Calculated properties

[r2SCAN] WRe2C2 (P63/mmc): average volume per atom = 11.1 Å³ per atom
[r2SCAN] LaCuSi2 (Cmcm): average volume per atom = 18.7 Å³ per atom
[r2SCAN+rVV10] Ba2Sr3P3H (Cm): average volume per atom = 28.8 Å³ per atom
[r2SCAN] Sc6Fe16Ga7As (Fm-3m): average volume per atom = 14.8 Å³ per atom
[r2SCANh] Si16BC14N (Pmm2): average volume per atom = 10.3 Å³ per atom
[r2SCAN+rVV10] TiNb3Te3I5 (R3m): average volume per atom = 29.3 Å³ per atom
[vdW-DF-cx] TaOBr2 (C2/m): average volume per atom = 24.4 Å³ per atom
[HSE06] beta-Ga2O3 (C2/m): average volume per atom = 10.5 Å³ per atom [measured: volume = 10.44 Å³/atom (273 K, diffraction)]